DFT results

TaNb2HfN4 (space group Pmm2, #25) was studied in HSEsol+SOC, where its calculated E_g equals 0.00 eV.
Within r2SCAN+D3(BJ), Rb3AgO2 (space group Ibam, #72) is found to have a mean high-frequency relative permittivity of 3.461 and an isotropically averaged refractive index n(λ → ∞) of 1.860.
Within rSCAN, CeFeGe3 (space group I4mm) (+1% uniaxial strain along [001]) is found to have a calculated E_g of 0.00 eV. When unstrained CeFeGe3 (I4mm) is measured, the band gap is 0 eV (a metal, no gap).
Within DFT-HSE06, Cu2ZnSnS2Se2 (space group Fmm2, #42) is found to have a calculated E_g of 0.91 eV.